## tetragonal Mg6SnAl (P4/mmm), biaxial ε∥ = +1.5%, (100) plane
SevenNet-0 (machine-learned potential) results
average volume per atom: 22.1 Å³ per atom

## hexagonal Lu6PtIn2 (P-62m)
DFT-PBEsol results
average volume per atom: 24.9 Å³ per atom

## monoclinic InCrO2 (C2/m), biaxial ε∥ = -1.5%, (010) plane
PET-OMat-S (machine-learned potential) results
average volume per atom: 13.1 Å³ per atom

## rhombohedral NbTiS2Se2 (R3m), pressure: 3 GPa
rev-vdW-DF2 results
average volume per atom: 19.2 Å³ per atom

## monoclinic Y3Ru2Zn4 (C2/m)
SG4 results
average volume per atom: 18.6 Å³ per atom

## tetragonal RhPd8 (I4/mmm), biaxial ε∥ = +1.5%, (001) plane
DFT-PBEsol results
average volume per atom: 14.5 Å³ per atom

## tetragonal Sc4ZrTaCo6 (I4/mmm)
DFT-PBEsol results
average volume per atom: 14.8 Å³ per atom

## cubic Cs3SO4Br (P-43m)
DFT-r2SCAN results
average volume per atom: 30.8 Å³ per atom

## tetragonal Fe3MnNi12 (P4/mmm)
DFT-HSE06 results
average volume per atom: 11.3 Å³ per atom

## TaNiB (Cmcm), at 2 GPa
MACE-MPA-0 (machine-learned potential) results
average volume per atom: 11.0 Å³ per atom

## Ni2SiGe (Fm-3m), at 12 GPa
DFT-PBEsol results
average volume per atom: 11.1 Å³ per atom

## orthorhombic CrVO4 (chromium vanadate) (Cmmm)
DFT-PBEsol results
average volume per atom: 9.5 Å³ per atom
observed: CrVO4 (Cmcm): volume 11.38 Å³/atom (diffraction)